| Crystal | Space group | Theory | Result | observed |
|---|---|---|---|---|
| TiO₂ | C2 | HSE06 | calculated widest band gap in the vicinity of the Fermi level 5.224 eV; calculated HOMO-LUMO energy gap ΔEHL 5.224 eV | TiO2 (phase not stated): band gap 3.2 eV |
| Co3Sn2S2 | R-3m | r²SCAN | mean density of states in a window of roughly ±0.4 eV centred on EF 0.355 states/eV per atom; spin polarization near EF 57.96 %; maximum atom-resolved spin moment 0.413 μB | ordered moment 0.3 μB (rhombohedral shandite, for Co, earlier transport measurements as cited) |